formula	symmetry	system	functional	computed band gap [eV]	expt.
SiGe$_2$N$_4$	I$\bar{4}$2d	ε$_{biax}$ = -0.5% in the (001) plane	HSE06@PBE	4.19	-
germanium monosulfide	-	atomically thin sheet, uniaxial strain ε$_{yy}$ = +0.8%, y in-plane and ⊥ shortest lattice vector	HSE06@PBE	1.86	-
Ni$_3$AgAl$_4$	Cmmm	-	PW91	0.00	-
Ni$_3$Cu$_3$Sn$_2$	Pm	[100] axis strained uniaxially by -1%	GGA-PBEsol	0.00	-
NiCuSe2S2	P2/m	-	GGA-PBEsol	0.00	-
ilmenite-type ZnSiO3	R-3	-	GGA-PBE	3.99	-
wurtzite zinc telluride	P6$_3$mc	-	r²SCAN	1.82	ZnTe (P63mc): band gap = 2.3 eV (nanostructure, micro-photoluminescence of single nanowires at room temperature)
MgCd$_2$HgTe$_4$	Cm	[001] axis strained uniaxially by +1.2%	HSE06+D3(BJ)	1.49	-
K$_5$Sr$_2$Sb$_3$	I4/mmm	-	GGA-PBE	0.50	-
LiAlTe2	R3m	-	GW (G0W0 from PBE)	1.59	-
wurtzite InP	P63mc	+3.6% uniaxial strain along [0001]	GLLB-SC	1.14	InP (P63mc): band gap = 1.42 eV (nanostructure, 300 K, photoluminescence)
Nb3SeI7	P63mc	at 2 GPa	PBE+D3(BJ)	0.52	-
MnPt$_2$CoB$_2$	Cm	+3.6% biaxial (001) strain at constant perpendicular cell length	GGA-PBEsol	0.00	-
Cd$_3$SeTe$_2$	Imm2	-	GGA-PBEsol	0.49	-
SnGeSi$_4$	Cm	[100] axis strained uniaxially by +1.6%	LAK	0.40	-
wurtzite AlN	P63mc	-	GW (G0W0 from PBE)	5.80	band gap = 6.23 eV (300 K)
Pb$_3$ZrTi$_2$O$_9$	Pm	+3.6% biaxial (001) strain at constant perpendicular cell length	GGA-PBEsol	2.13	-
ScPb$_2$TaO$_6$	Amm2	-	HSEsol	3.87	-
HgZn$_5$S$_4$Se$_2$	Cm	ε$_{biax}$ = +1.5% in the (001) plane	HSE06@PBE	1.82	-
rock-salt magnesium sulphide	-	ε$_{biax}$ = +1% in the (001) plane	B3LYP	4.12	-
ZrSi$_4$C$_5$	R3m	in the GeSi$_4$C$_5$ lattice	HSE	1.22	-
ZrSi$_3$O$_8$	P2/m	-	r²SCAN+D3(BJ)-ATM	1.75	-
β-tridymite silicon dioxide	P6$_3$/mmc	[0001] axis strained uniaxially by +1.6%	RPBE	5.71	unstrained SiO2 (quartz, P3121): band gap = 9.0 eV (approximate)
Sn3ZrPtS7	I4mm	-	GGA-PBE	0.00	-